Al₄As₃Sb (R3m) by PET-OMAD-S+D3(BJ) (machine-learned potential) (remark: without LO-TO splitting) -> top optical phonon 375 cm⁻¹
GaMn₂CrN (P4/mmm), -3% biaxial strain in the (001) plane, other dimensions held by PET-OMat-S (machine-learned potential) -> energy relative to the unstrained cell 28.85 meV/atom, mean in-plane stress, positive in tension -16.26 GPa
cadmium sulfide (CdS) (P-6m2) by PBE+D4 -> energy of formation -0.43 eV per atom [measured: CdS (greenockite, P63mc): formation enthalpy = -161.9 kJ/mol (298.15 K)]
gallium-II (I-43d), -0.8% uniaxial strain along [111] by r2SCAN -> density of states within about 0.2 eV of the Fermi level 0.370 states/eV per atom, energy relative to the unstrained cell -0.300 meV/atom, uniaxial stress, positive in tension -0.133 GPa
Zr₃HfSe₈ (C2/m) by PBE -> density of states within about 0.4 eV of the Fermi level 0.336 states/eV per atom
Fe₄Ti₆Hf₃As (P6₃/mmc) by PBE -> largest spin moment on one atom 1.120 μB
Al₅NiTi₂ (P2) by PBE (remark: doubtful: it includes the strain energy of another functional's geometry) -> energy of formation -0.23 eV per atom
rock-salt calcium sulfide, +2.4% biaxial strain in the (111) plane, other dimensions held by PBE -> energy relative to the unstrained cell 10.79 meV/atom, mean in-plane stress, positive in tension 2.965 GPa
CrAg₂NaF₆ (P2₁/c) by PBE+U -> energy of formation -2.35 eV per atom
MoZr₂HfN₄ (Pmm2) by LDA -> volume 11.0 Å³ per atom
KLaNBr (R3m) by rVV10 (remark: doubtful: it includes the strain energy of another functional's geometry) -> energy of formation -1.51 eV per atom
orthorhombic cesium aluminum hydride by LDA (remark: doubtful: it includes the strain energy of another functional's geometry) -> energy relative to the I-4m2 structure -39.52 meV/atom
PdCaF₆ (R-3), -2% biaxial strain in the (0001) plane by PBEsol -> lattice constant a 5.120 Å, lattice constant c 14.77 Å, density 3.872 g/cm³, mean distance to the nearest neighbour 1.956 Å, shortest distance from F to its first shell of neighbours 1.912 Å, longest distance from F to its first shell of neighbours 1.912 Å [measured: unstrained PdCaF6 (LiSbF6 type, R-3): a = 5.19, c = 14.59 Å, density = 3.81 g/cm³ (X-ray)]
SnMn₅NdTm (Cmcm) by PBE -> lattice constant a 4.032 Å, lattice constant b 16.04 Å, lattice constant c 9.244 Å
MoWSi₄ (Cmme), -1% biaxial strain in the (010) plane by optB88-vdW -> volume 13.6 Å³ per atom
Ti₄CN (I-4m2), -1% biaxial strain in the (001) plane by PET-MAD-S 1.6 (machine-learned potential) -> volume 12.8 Å³ per atom
CrTiNb₂N₄ (P2/m), on the lattice of Hf2TiCrN4 by HSEsol -> calculated band gap 0.00 eV
AlCrB₃ (Cm), -1% biaxial strain in the (001) plane by PBEsol -> longest distance from Al to its first shell of neighbours 2.530 Å, strain normal to the (001) plane 0.353 %
wurtzite zinc sulfide (P6₃mc) by PBEsol -> volume 19.3 Å³ per atom [measured: volume = 19.81 Å³/atom (diffraction)]
Ti₂WHfO₈ (Pmmm), +2.4% biaxial strain in the (001) plane by PBEsol (remark: doubtful) -> net moment 0.09 μB per atom
HgPbS₂ (P3m1) by rev-vdW-DF2 -> energy of formation -0.20 eV per atom
CdHgSeTe (P3m1), -1.5% uniaxial strain along [0001], other dimensions held by PET-OMAD-S (machine-learned potential) -> energy relative to the unstrained cell 1.680 meV/atom, uniaxial stress, positive in tension -1.138 GPa
SnAgLi₂ (Fm-3m) by PBE -> volume 17.4 Å³ per atom [measured: volume = 17.68 Å³/atom (diffraction)]
SbB₃N₄ (Amm2) by rVV10 -> density of states within about 0.4 eV of the Fermi level 0.231 states/eV per atom